DFT results

CdI2-type hafnium(IV) selenide was studied in DFT-HSE06, where its calculated direct band gap equals 2.25 eV. As measured, it has a smallest direct gap of 2.02 eV (1T, reflectivity).